| Compound | Symmetry | System | Functional | Result | expt. |
|---|---|---|---|---|---|
| AsGaNi<sub>5</sub> | P4/mmm | (100) slab, no spin | r2SCAN | surface energy σ 1.89 J/m2 | - |
| H<sub>3</sub>NO<sub>6</sub>Sr<sub>2</sub> | P-62m | - | r2SCAN+rVV10 | V/N 11.0 A^3/atom | volume = 11.20 Å³/atom (293 K, diffraction) |
| platinum cobalt oxide delafossite | - | - | the RPA on the volume (on r2SCAN's orbitals) | equilibrium volume V<sub>0</sub> within the random phase approximation (RPA) 10.36 A^3/atom | - |
| CdFeO<sub>8</sub>S<sub>2</sub> | C2/m | - | r2SCAN+U | calculated direct gap E<sub>g</sub>^dir 3.12 eV | - |